{"formula": "VHf2NbC4", "sg": "Cmmm", "xc": "HSE06", "cell volume per atom [Å³/atom]": 11}
{"formula": "intermetallic MgTiGa₂", "sg": "P4/mmm, tetragonal", "xc": "PBEsol", "cell volume per atom [Å³/atom]": 16}
{"formula": "MoRu₂Si (molybdenum ruthenium silicide)", "sg": "P4/mmm, tetragonal", "xc": "PBEsol", "cell volume per atom [Å³/atom]": 13}
{"formula": "AgHSe", "sg": "Aem2, orthorhombic", "case": "+3% (100) biaxial strain", "xc": "optB88-vdW", "cell volume per atom [Å³/atom]": 21}
{"formula": "GeSb2Se4", "sg": "R-3m", "case": "at 1.5 GPa", "xc": "r2SCAN+rVV10", "cell volume per atom [Å³/atom]": 25}
{"formula": "RbCO3", "sg": "R-3c", "case": "-1.2% biaxial strain in the (11-20) plane", "xc": "r2SCAN+SOC", "cell volume per atom [Å³/atom]": 20, "experiment": "unstrained RbCO3 (P21/c): volume = 15.37 Å³/atom (diffraction)"}
{"formula": "Ba₂CdB₂O₆", "sg": "C2/m, monoclinic", "case": "ε_[010] = +3%, uniaxial", "xc": "PET-OMat-S (machine-learned potential)", "cell volume per atom [Å³/atom]": 14}
{"formula": "gallium(II) sulfide", "sg": "R3m, rhombohedral", "case": "+3% (0001) biaxial strain", "xc": "LDA", "cell volume per atom [Å³/atom]": 21, "experiment": "unstrained GaS (P63/mmc): volume = 21.57 Å³/atom (diffraction)"}
{"formula": "ZrPtSSe₃", "sg": "P3m1, trigonal", "xc": "rVV10", "cell volume per atom [Å³/atom]": 24}
{"formula": "MgScTiCSn", "sg": "Pmmm, orthorhombic", "case": "ε_[010] = +1.5%, uniaxial", "xc": "HSE06", "cell volume per atom [Å³/atom]": 17}
{"formula": "Sn₃SiGe₄", "sg": "Pmm2, orthorhombic", "case": "under an applied pressure of 3 GPa", "xc": "PBEsol", "cell volume per atom [Å³/atom]": 25}
{"formula": "scheelite-type ScVO4", "sg": "I41/a", "xc": "r2SCAN", "cell volume per atom [Å³/atom]": 10, "experiment": "ScVO4 (I41/amd): volume = 11.72 Å³/atom (diffraction)"}
{"formula": "In₃AlSe₆ (indium aluminum selenide)", "sg": "R3, rhombohedral", "case": "-0.75% (0001) biaxial strain", "xc": "r2SCAN+SOC", "cell volume per atom [Å³/atom]": 24}
{"formula": "InAlN₂ (indium aluminum nitride)", "sg": "R3̄m, rhombohedral", "xc": "PBEsol", "cell volume per atom [Å³/atom]": 10}
{"formula": "ditantalum silicide", "sg": "P3̄m1, trigonal", "xc": "MS-PBEl", "cell volume per atom [Å³/atom]": 17}
{"formula": "intermetallic Lu₂PdAg", "sg": "P4/mmm, tetragonal", "xc": "vdW-DF2", "cell volume per atom [Å³/atom]": 23}
{"formula": "In4Se3S3", "sg": "Cm", "xc": "rVV10", "cell volume per atom [Å³/atom]": 25}
{"formula": "B19 TiPt", "xc": "r2SCAN", "cell volume per atom [Å³/atom]": 15, "experiment": "TiPt (Pm-3m): volume = 16.26 Å³/atom (diffraction)"}
{"formula": "Bi₃AsSe₃Te₃", "sg": "R3m, rhombohedral", "xc": "PET-MAD-S 1.6+D3(BJ) (machine-learned potential)", "cell volume per atom [Å³/atom]": 30}
{"formula": "In₃GaP₄ (indium gallium phosphide)", "sg": "P4̄m2, tetragonal", "xc": "r2SCAN", "cell volume per atom [Å³/atom]": 24}
{"formula": "La2NiZn", "sg": "Amm2", "case": "-1.5% biaxial strain in the (001) plane", "xc": "PET-OMat-S (machine-learned potential)", "cell volume per atom [Å³/atom]": 25}
{"formula": "GaAl2Sb3", "sg": "Immm", "xc": "PBEsol", "cell volume per atom [Å³/atom]": 23}
{"formula": "TaZrVN₃ (tantalum zirconium vanadium nitride)", "sg": "P3, trigonal", "xc": "PBEsol", "cell volume per atom [Å³/atom]": 11}
{"formula": "KAuH₃ (potassium gold hydride)", "sg": "I4/mmm, tetragonal", "xc": "r2SCAN", "cell volume per atom [Å³/atom]": 14}